Q: What does PBE0@PBE give for the (110) cubic dirubidium selenide surface (23.0-Å-thick slab)?
A: The ionization energy is 4.4 eV.

Q: What does HSEsol give for the (110) zinc-blende gallium(III) arsenide surface (F-43m) (12.1-Å-thick slab)?
A: The calculated smallest direct gap is 1.749 eV.
In experiments on bulk GaAs (zincblende, F-43m), the band gap is 1.42 eV (300 K, spectroscopic ellipsometry).

Q: What does PBE+D4 give for substitutional Te on the P site in Al₂B₂N₂AsP (P-6m2) (substituted fraction x = 1/4)?
A: The calculated gap between filled and empty levels is 0.000 eV.

Q: What does r2SCAN give for a neutral Al vacancy in Zr₃Ta₃Al₂C₄ (P-3m1) (calculated in a cell of 36 atoms)?
A: The density of states within about 0.4 eV of the Fermi level is 0.409 states/eV per atom.

Q: What does rev-vdW-DF2 give for a sheet of Ge2SSe (P21/m) (2 layers)?
A: The cleavage energy is 0.5 J/m2.

Q: What does PBE give for HfNbCrN₃ (P3m1)?
A: The shear modulus (Hill average) is 97.67 GPa, the Young's modulus (Hill average) is 256.4 GPa, the elastic constant C11 is 472.4 GPa, the elastic constant C12 is 199.5 GPa and the elastic constant C13 is 123.5 GPa.

Q: What does PBEsol give for the (11-20) surface of KYF4 (R-3m) (7.9 Å film)?
A: The surface energy is 0.4 J/m2.

Q: What does rev-vdW-DF2 give for the (11-20) InBNSb surface (P3m1) (3.6-Å-thick slab)?
A: The ionization energy is 4.5 eV.

Q: What does LDA give for MgAuGa (P-62m)?
A: The density of states within about 0.4 eV of the Fermi level is 0.294 states/eV per atom.

Q: What does LDA give for FeB-type titanium monosilicide (Pnma)?
A: The energy of formation is -0.9 eV/atom.
When it is measured, the formation enthalpy is -145 kJ/mol, or -0.752 eV/atom (direct reaction calorimetry).

Task: estimate the HSE06@PBE result for the (11-20) surface of Li2TaNbO6 (R-3) (5.2 Å film).
Answer: ionization energy 8.1 eV

Task: estimate the PBEsol result for the (100) surface plane of AlPS₄ (aluminium thiophosphate) (I-4) (5.5-Å-thick slab).
Answer: calculated smallest direct gap 2.803 eV